Crystal, Space group, System, measured, Method, Remark, Result
Cd3SSe2, Imm2, "(100) surface, thickness t = 4.3 Å", -, GGA-PBE, -, E_vac − E_CBM 3.89 eV
Ag4Br3Cl, Pm-3m, -, -, r²SCAN, doubtful: it includes the strain energy of another functional's geometry, enthalpy of mixing ΔH_mix from the Fm-3m end members AgBr and AgCl 4.247 meV atom⁻¹
HfZr4C2N3, Cm, "neutral native Zr interstitial, 30-atom simulation cell, with respect to the elemental phases", -, PET-OMat-S (machine-learned potential), -, formation enthalpy 10.50 eV
GaAl4As5, I-4, "(100) surface, 4.5 Å film", -, HSE, "doubtful: the step to a band edge, which was taken from another method's bands, may not hold here", calculated direct band gap 0.896 eV
NaO3, I4/mcm, -, -, PBE+D3(BJ), doubtful, N(E) within ~0.4 eV of EF 0.555 states/eV per atom
SnO, Pmn21, "nanosheet, 1 ML", -, LDA, doubtful: it includes the strain energy of another functional's geometry, formation energy from the elements -1.31 eV/atom
Rb2S3, Cmc21, "(100) surface, thickness t = 14.7 Å", -, HSE06@PBE, -, E_vac − E_CBM 2.76 eV
sinoite (Si2N2O), -, "(110) surface, thickness t = 18.8 Å", -, PBE0, -, calculated direct band gap 6.203 eV
SnSiP2, -, sheet, -, PBE0@PBE, doubtful, E_vac − E_CBM 3.63 eV
willemite-II Si3N4, -, "C on the N site, substituted fraction x = 1/16", undoped Si3N4 (amorphous): band gap = 5.0 eV (approximate value), PBEsol0, doubtful, calculated largest gap near EF 3.067 eV
ilmenite CdSnO3, -, "(11-20) surface, thickness t = 8.2 Å", "bulk CdSnO3 (ilmenite, R-3): band gap = 3.07 eV", PBE0@PBE, -, calculated direct band gap 3.323 eV
thortveitite (Sc2Si2O7), C2/m, "(110) surface, thickness t = 10.2 Å", -, GGA-PBE, doubtful: it includes the strain energy of another functional's geometry, specific surface energy 0.80 J/m2
Ge2SSe, P21/m, -, -, GLLB-SC, doubtful, harmonic mean of the directional hole effective masses 0.535 m_e
SiO2, Pna21, "(010) surface, thickness t = 7.1 Å", "SiO2 (amorphous): mean surface energy = 0.259 J/m² (296 K, surface enthalpy, dried precipitated silica gel, heat of solution calorimetry)", r²SCAN, -, specific surface energy 2.16 J/m2
Sr2ZrTiO6, I4/m, "(100) surface, thickness t = 5.6 Å", -, r2SCAN+D3(BJ)-ATM, -, calculated direct band gap 4.073 eV
TiTaAl2, Pmmm, "neutral Al-on-Ta antisite, 32-atom cell, from the pure elements", -, PET-OMat-S (machine-learned potential), -, formation enthalpy -0.09 eV
CdHg4S5, Imm2, "(100) surface, thickness t = 8.3 Å", -, PET-OMat-S (machine-learned potential), -, specific surface energy 0.19 J/m2
HgAl2S4, Fd-3m, -, -, r2SCAN0, -, calculated largest gap near EF 3.200 eV; calculated E_LUMO − E_HOMO 3.200 eV
WMoS4, Pmmn, -, "WMoS4 (alloy, P63/mmc): band gap = 1.4 eV (photoluminescence at ambient conditions)", LAK, -, calculated bandgap energy 0.97 eV
Ga2AlN2P, Cm, "Zn on the Ga site (site 2 of 4), substituted fraction x = 1/8", -, GGA-PBE, -, substitution energy E_sub 0.40 eV
Bi2Te2Se, R-3m, "nanosheet, 3-layer", -, PBE+D4, -, ionization potential 5.02 eV
wurtzite InAs, -, "(11-20) surface, thickness t = 4.4 Å", InAs (F-43m): ionisation energy = 5.3 eV (photoemission threshold), PBE+D3(BJ), -, ionization potential 5.20 eV
Cu2WS2Se2, Fmm2, "sheet, 1 layer", -, rev-vdW-DF2, "doubtful: differences from other cells or methods may come from unequal k-meshes, smearings or other settings", electron effective mass 1.17 m_e
W2GeSi3, Amm2, "neutral Si-site vacancy (next to 5 Si and 5 W), 36-atom simulation cell, with respect to the elemental phases", -, rVV10, doubtful: it includes the strain energy of another functional's geometry, formation enthalpy 1.91 eV
ScInGaN3, P3m1, -, -, GGA-PBEsol, -, c13 101.0 GPa; c33 397.1 GPa; c44 94.32 GPa; νH 0.280; polycrystalline longitudinal elastic wave velocity vl 7.106 km/s; polycrystalline transverse sound velocity 3.926 km/s
Ga6AlAs7, Cm, "neutral antisite Al on the Ga sublattice (site 1 of 6), 42 atoms/cell", -, GGA-PBEsol, -, mean radial displacement of the defect's first coordination shell (positive outward) 0.004 angstrom; largest atomic shift in the host crystal 0.004 angstrom
AlIn3Ga2Se6, -, nanosheet, -, PET-OMat-S+D3(BJ) (machine-learned potential), doubtful: the cell and its end members may not have kept one structure, ΔE_mix vs. isostructural 2D AlGa5Se6 and 2D AlIn5Se6 3.83 meV atom⁻¹
NbWS2Se2, Pm, "As on the Se site (site 4 of 4), 12.5% As-doped", -, LDA, -, N(E) within ~0.4 eV of EF 0.484 states/eV per atom
In3GaTe4, P-1, "Cd substituting for In (site 1 of 2), 1 in 12", -, r²SCAN, -, N(E) within ~0.4 eV of EF 0.376 states/eV per atom
GaSb, I-4m2, "(100) surface, thickness t = 5.4 Å", "GaSb (F-43m): work function = 4 eV (single crystal, (100) face, p-type)", GGA-PBEsol, -, E_vac − EF 4.42 eV
Cd5SeTe4, Cm, "neutral Te vacancy (site 3 of 4), 30-atom cell", "undoped Cd5SeTe4 (alloy, F-43m): band gap = 1.43 eV (photoluminescence)", HSE06@PBE, -, calculated largest gap near EF 1.060 eV; calculated E_LUMO − E_HOMO 1.060 eV
SnGeSe2, Pmc21, "sheet, 2 layers", -, HSE06@PBE, -, calculated bandgap energy 1.30 eV